baddeleyite-type HfO₂
functional: PBE
bulk modulus: 204 GPa
expt.: bulk modulus = 195 GPa (X-ray diffraction under pressure)

L12 AuAg₃ in Pm3̄m, at the lattice parameters of Ag₃In
functional: LDA
bulk modulus: 108 GPa

Al4Se3S in P3m1
functional: PET-MAD-S 1.6+D3(BJ) (machine-learned potential)
bulk modulus: 39 GPa

Al4Te2SeS in P3m1, on the lattice of Ga4Te2SeS
functional: MACE-MPA-0+D3(BJ) (machine-learned potential)
bulk modulus: 31 GPa

PaN in P6₃mc
functional: MACE-MPA-0 (machine-learned potential)
bulk modulus: 105 GPa

NaAuCl2 in P4/mmm
functional: WC
bulk modulus: 51 GPa

V2Mo2O11 in R-3m
functional: PBE+D3(BJ)
bulk modulus: 57 GPa

ordered GeHf₀.₅Zr₀.₅O₃ in P4/mmm
functional: SevenNet-0 (machine-learned potential)
bulk modulus: 169 GPa

WSnO₅ in Pmc2₁
functional: PET-OMAD-S (machine-learned potential)
bulk modulus: 31 GPa

AlCrTiC in P3m1, ordered, space group P3m1, 33% unlike pairs
functional: MACE-MPA-0 (machine-learned potential)
bulk modulus: 169 GPa

CuPtCo in P3m1
functional: EAM (force field)
bulk modulus: 169 GPa

ordered ZnSe₀.₅Te₀.₅ in R3m
functional: LDA
bulk modulus: 62 GPa